Calculated properties

Compound & Space group & Functional & Volume per atom [A^3/atom] & observed \\
\hline
tetragonal Zn2Ir2La & I4/mmm & r²SCAN & 18.5 & - \\
In2Al2NP3 & P3m1 & SevenNet-0 (machine-learned potential) & 20.6 & - \\
aluminium & - & r²SCAN & 15.9 & volume 16.60 Å³/atom (diffraction) \\
orthorhombic Zn3Cu4 & Immm & HISS & 12.8 & - \\